r2SCAN+rVV10 run on SnGe6Se3Te4 in R3m, rhombohedral, -0.75% equibiaxial strain in (0001) finished: mean atomic volume = 25.7 Å³ per atom
HSE06 run on B2 VRu in Pm-3m, +1.2% uniaxial strain along [111] finished: mean atomic volume = 13.1 Å³ per atom; vs expt.: unstrained VRu (Pm-3m): volume 13.50 Å³/atom (diffraction)
HSE06+D3(BJ) run on laitakarite (Bi4Se3) in R-3m, +2.4% uniaxial strain along [0001] finished: mean atomic volume = 29.0 Å³ per atom; vs expt.: unstrained Bi4Se3 (R-3m): volume 30.08 Å³/atom (diffraction)
r²SCAN run on AsBi in C2/m, monoclinic (remark: doubtful: it relaxed to a cell whose proportions differ from the given one's by over 8%) finished: mean atomic volume = 30.5 Å³ per atom